First-principles data

When antifluorite Na<sub>2</sub>S is calculated with B3LYP, the aggregate shear modulus is 19.3 GPa, the isotropic Young's modulus is 47.4 GPa, the ν (polycrystalline) is 0.228, the elastic stiffness c11 is 56.3 GPa, the elastic stiffness c12 is 15.5 GPa and the elastic stiffness c13 is 15.5 GPa. When Na2S (Fm-3m) is measured, the C11 is 81.4 GPa (antifluorite) and the C12 is 33.4 GPa (antifluorite).

When AlN is calculated with r²SCAN+D3, the aggregate shear modulus is 133 GPa, the isotropic Young's modulus is 331 GPa, the ν (polycrystalline) is 0.243, the elastic stiffness c11 is 413 GPa, the elastic stiffness c12 is 142 GPa and the elastic stiffness c13 is 109 GPa. Experimentally, it has a shear modulus of 130 GPa, a Young's modulus of 350 GPa (hexagonal, ceramic), a Poisson's ratio of 0.25 (ceramic, 298 K), a C11 of 410 GPa (wurtzite, 300 K), a C12 of 140 GPa (wurtzite, 300 K) and a C13 of 100 GPa.

When skutterudite CoAs<sub>3</sub> is calculated with optB86b-vdW, the aggregate shear modulus is 87.4 GPa, the isotropic Young's modulus is 211 GPa, the ν (polycrystalline) is 0.206, the elastic stiffness c11 is 255 GPa, the elastic stiffness c12 is 52.2 GPa and the elastic stiffness c13 is 52.2 GPa.

When post-perovskite CaIrO<sub>3</sub> is calculated with vdW-DF2, the aggregate shear modulus is 66.9 GPa, the isotropic Young's modulus is 174 GPa, the ν (polycrystalline) is 0.302, the elastic stiffness c11 is 332 GPa, the elastic stiffness c12 is 82.1 GPa and the elastic stiffness c13 is 60.1 GPa.

We ran PBE+D3 on rutile GeO<sub>2</sub> and found that its aggregate shear modulus is 127 GPa, its isotropic Young's modulus is 319 GPa, its ν (polycrystalline) is 0.255, its elastic stiffness c11 is 274 GPa, its elastic stiffness c12 is 163 GPa and its elastic stiffness c13 is 157 GPa. As measured, it has a shear modulus of 150.9 GPa (rutile, 293 K, Hill average of single-crystal elastic constants, ultrasonic pulse), a Young's modulus of 378 GPa (tetragonal, isotropic average), a Poisson's ratio of 0.26 (tetragonal, isotropic average), a C11 of 337.2 GPa (rutile structure, 298 K), a C12 of 188.2 GPa (rutile structure, 298 K) and a C13 of 187.4 GPa (rutile structure, 298 K).

When rock-salt YSb in Fm-3m is calculated with rVV10, the aggregate shear modulus is 35.9 GPa, the isotropic Young's modulus is 89.7 GPa, the ν (polycrystalline) is 0.249, the elastic stiffness c11 is 143 GPa, the elastic stiffness c12 is 17.8 GPa and the elastic stiffness c13 is 17.8 GPa.

We ran vdW-DF3-opt2 on NdPO4 in P21/c and found that its aggregate shear modulus is 61.4 GPa, its isotropic Young's modulus is 158 GPa, its ν (polycrystalline) is 0.288, its elastic stiffness c11 is 268 GPa, its elastic stiffness c12 is 69.3 GPa and its elastic stiffness c13 is 72.2 GPa. Experiment gives it a shear modulus of 61 GPa (polycrystal) and a Young's modulus of 157 GPa (monazite).

When filled skutterudite Fe₄CeP₁₂ is calculated with revTPSS, the aggregate shear modulus is 142 GPa, the isotropic Young's modulus is 333 GPa, the ν (polycrystalline) is 0.176, the elastic stiffness c11 is 379 GPa, the elastic stiffness c12 is 67.3 GPa and the elastic stiffness c13 is 67.3 GPa.

We ran DFT (LDA) on forsterite (Mg<sub>2</sub>SiO<sub>4</sub>) and found that its aggregate shear modulus is 83.5 GPa, its isotropic Young's modulus is 208 GPa, its ν (polycrystalline) is 0.246, its elastic stiffness c11 is 209 GPa, its elastic stiffness c12 is 77.5 GPa and its elastic stiffness c13 is 76.1 GPa. As measured, Mg2SiO4 (Pnma) has a shear modulus of 80 GPa (forsterite, 298 K, ultrasonic interferometry), a Young's modulus of 198 GPa (296 K, from the bulk modulus and Poisson's ratio measured by Chung) and a Poisson's ratio of 0.24 (olivine, single crystal, 298 K, Hill average of single-crystal constants, resonance).

We ran HSE06+D3 on perovskite KZnF<sub>3</sub> in Pm-3m, no. 221 and found that its aggregate shear modulus is 40.2 GPa, its isotropic Young's modulus is 104 GPa, its ν (polycrystalline) is 0.292, its elastic stiffness c11 is 144 GPa, its elastic stiffness c12 is 52.7 GPa and its elastic stiffness c13 is 52.7 GPa. Measurements on KZnF3 (Pm-3m) find a shear modulus of 39.2 GPa (perovskite, 295 K, Hill average of measured single-crystal constants, ultrasonic pulse), a Poisson's ratio of 0.289 (perovskite, 295 K, Hill average of measured single-crystal constants, ultrasonic pulse), a C11 of 134.5 GPa and a C12 of 52.7 GPa.

We ran rev-vdW-DF2 on rutile MgF<sub>2</sub> in P4<sub>2</sub>/mnm, no. 136 and found that its aggregate shear modulus is 51.1 GPa, its isotropic Young's modulus is 130 GPa, its ν (polycrystalline) is 0.274, its elastic stiffness c11 is 131 GPa, its elastic stiffness c12 is 86.7 GPa and its elastic stiffness c13 is 59.1 GPa. When it is measured, the shear modulus is 53.9 GPa, the Young's modulus is 114 GPa (298 K, Irtran 1), the Poisson's ratio is 0.27 (polycrystal, hot pressed), the C11 is 138 GPa (single crystal), the C12 is 87 GPa (tetragonal, single crystal, 298 K) and the C13 is 64.17 GPa (single crystal, 300 K).

We ran PBE0 on CdSiP<sub>2</sub> chalcopyrite and found that its aggregate shear modulus is 43.9 GPa, its isotropic Young's modulus is 112 GPa, its ν (polycrystalline) is 0.278, its elastic stiffness c11 is 130 GPa, its elastic stiffness c12 is 59.6 GPa and its elastic stiffness c13 is 67.1 GPa.

When rocksalt BaS is calculated with RPBE, the aggregate shear modulus is 22.6 GPa, the isotropic Young's modulus is 56.4 GPa, the ν (polycrystalline) is 0.246, the elastic stiffness c11 is 76.4 GPa, the elastic stiffness c12 is 17.3 GPa and the elastic stiffness c13 is 17.3 GPa.

When B2 CsBr is calculated with DFT-HSE06, the aggregate shear modulus is 7.42 GPa, the isotropic Young's modulus is 18.8 GPa, the ν (polycrystalline) is 0.264, the elastic stiffness c11 is 28.4 GPa, the elastic stiffness c12 is 5.7 GPa and the elastic stiffness c13 is 5.7 GPa. In experiments on it, the shear modulus is 8.85 GPa (CsCl structure, polycrystal, 298 K, Voigt-Reuss-Hill average of single-crystal constants, from single-crystal elastic constants), the Young's modulus is 23 GPa (cubic, polycrystal, 293 K), the Poisson's ratio is 0.263 (298 K, adiabatic, Hill average of single-crystal elastic constants, ultrasonic), the C11 is 30.97 GPa (single crystal, 295 K) and the C12 is 8.4 GPa (single crystal, 293 K, ultrasonic).

We ran rVV10 on chalcopyrite CdGeAs<sub>2</sub> and found that its aggregate shear modulus is 24.8 GPa, its isotropic Young's modulus is 64.0 GPa, its ν (polycrystalline) is 0.292, its elastic stiffness c11 is 75.5 GPa, its elastic stiffness c12 is 39.7 GPa and its elastic stiffness c13 is 41.1 GPa. In the lab, it shows a shear modulus of 29.5 GPa, a Young's modulus of 74 GPa, a Poisson's ratio of 0.315, a C11 of 98 GPa (single crystal), a C12 of 60.5 GPa (single crystal) and a C13 of 59.6 GPa (single crystal).

We ran B3LYP on orthorhombic Zn<sub>4</sub>Si<sub>2</sub>O<sub>7</sub>(OH)<sub>2</sub>·H<sub>2</sub>O in Imm2, no. 44 and found that its aggregate shear modulus is 27.9 GPa, its isotropic Young's modulus is 75.2 GPa, its ν (polycrystalline) is 0.349, its elastic stiffness c11 is 114 GPa, its elastic stiffness c12 is 81.1 GPa and its elastic stiffness c13 is 51.2 GPa. In the lab, it shows a shear modulus of 27 GPa (orthorhombic hemimorphite, Brillouin spectroscopy) and a Poisson's ratio of 0.345 (single crystal, Brillouin scattering).

When hexagonal Ti<sub>2</sub>AlN in P6<sub>3</sub>/mmc, no. 194 is calculated with rVV10, the aggregate shear modulus is 118 GPa, the isotropic Young's modulus is 283 GPa, the ν (polycrystalline) is 0.198, the elastic stiffness c11 is 308 GPa, the elastic stiffness c12 is 68.1 GPa and the elastic stiffness c13 is 90.6 GPa. Measurements on it find a shear modulus of 124 GPa (MAX phase, hexagonal), a Young's modulus of 277 GPa (ultrasonic pulse echo) and a Poisson's ratio of 0.238 (ultrasonic pulse echo).

We ran revPBE on cubic Laves phase GdAl<sub>2</sub> and found that its aggregate shear modulus is 58.5 GPa, its isotropic Young's modulus is 138 GPa, its ν (polycrystalline) is 0.182, its elastic stiffness c11 is 156 GPa, its elastic stiffness c12 is 30.8 GPa and its elastic stiffness c13 is 30.8 GPa. Measurements on it find a C11 of 161 GPa and a C12 of 34.92 GPa (4 K, measured elastic constants).

We ran RPBE on scheelite LiLuF<sub>4</sub> and found that its aggregate shear modulus is 32.0 GPa, its isotropic Young's modulus is 83.7 GPa, its ν (polycrystalline) is 0.306, its elastic stiffness c11 is 116 GPa, its elastic stiffness c12 is 43.0 GPa and its elastic stiffness c13 is 49.1 GPa.

We ran PBE+D3 on rhombohedral Ca<sub>2</sub>N in R-3m, no. 166 and found that its aggregate shear modulus is 16.9 GPa, its isotropic Young's modulus is 44.1 GPa, its ν (polycrystalline) is 0.305, its elastic stiffness c11 is 105 GPa, its elastic stiffness c12 is 28.8 GPa and its elastic stiffness c13 is 6.9 GPa.

We ran DFT (LDA) on Nb2CAs MAX phase in P63/mmc and found that its aggregate shear modulus is 133 GPa, its isotropic Young's modulus is 336 GPa, its ν (polycrystalline) is 0.260, its elastic stiffness c11 is 368 GPa, its elastic stiffness c12 is 124 GPa and its elastic stiffness c13 is 188 GPa.

When bunsenite (NiO) is calculated with PBE+U, the aggregate shear modulus is 94.6 GPa, the isotropic Young's modulus is 242 GPa, the ν (polycrystalline) is 0.278, the elastic stiffness c11 is 326 GPa, the elastic stiffness c12 is 109 GPa and the elastic stiffness c13 is 109 GPa. As measured, it has a shear modulus of 90.8 GPa (at 298 K, from the elastic constants), a Young's modulus of 220 GPa (298 K, fully dense), a Poisson's ratio of 0.28 (single crystal, 298 K), a C11 of 271 GPa (298 K, ultrasonic) and a C12 of 125 GPa (NaCl-type, 296 K).

We ran r²SCANh on alpha-SnSe and found that its aggregate shear modulus is 16.3 GPa, its isotropic Young's modulus is 39.8 GPa, its ν (polycrystalline) is 0.220, its elastic stiffness c11 is 37.5 GPa, its elastic stiffness c12 is 9.1 GPa and its elastic stiffness c13 is 10.8 GPa. In experiments on it, the shear modulus is 9.7 GPa (ultrasonic pulse echo), the Young's modulus is 39 GPa (α) and the Poisson's ratio is 0.22 (α).

We ran DFT-r2SCAN on trigonal LiSrAlF<sub>6</sub> in P-31c, no. 163 and found that its aggregate shear modulus is 31.9 GPa, its isotropic Young's modulus is 82.4 GPa, its ν (polycrystalline) is 0.291, its elastic stiffness c11 is 106 GPa, its elastic stiffness c12 is 40.5 GPa and its elastic stiffness c13 is 48.8 GPa. Experiment gives it a Young's modulus of 109 GPa (trigonal, 300 K).